First-principles data

r2SCAN+D3(BJ) gives Sc substituting for W in triclinic CuWO4 in P-1 (1 in 4) (remark: not the ground state; doubtful) a calculated maximum gap around the Fermi energy of 1.421 eV. As measured, undoped CuWO4 (triclinic, wolframite-related, P-1) has a band gap of 2.3 eV (300 K, optical absorption).

HSE predicts that a Ni dopant on a Cu site (NiCu) (site 1 of 3) in In₄Cu₃AgTe₈ in P1, #1 (1 of 6 replaced) has a calculated maximum gap around the Fermi energy of 0.902 eV, a calculated energy gap between occupied and unoccupied states of 0.902 eV, a net spin magnetization integrated over the cell of 1 μ_B and a max. atomic spin moment ms of 0.960 μ_B.